Compound; Symmetry; lab value; Method; Mean atomic volume [Å³/atom]
spinel-type AlFe2O4; -; -; r²SCAN; 10.1
CoEr6Te2; Amm2; -; r2SCAN+rVV10; 25.3
Sr3OTe2; C2/c; -; r²SCAN; 32.1
InSc3N2; P6_3/mmc; -; r2SCAN+rVV10; 15.0
HgCs2GeTe4; I-42m; -; r2SCAN+rVV10; 37.8
AlScMgO4; P2/m; -; r²SCAN; 10.7
SnAg3Mg; Cmcm; -; r²SCAN; 18.9
Zn2TcTi3; P4/mmm; -; r²SCAN; 15.2
Mo8ClF47; I4mm; -; HSE06+D3; 18.3
Fe2P-type Pt2Ge; P-62m; -; optB86b-vdW; 15.5
TaSr2N3; C2/c; volume 17.68 Å³/atom (diffraction); r²SCAN; 17.8
BeK6O4; P6_3mc; -; r2SCAN+rVV10; 16.6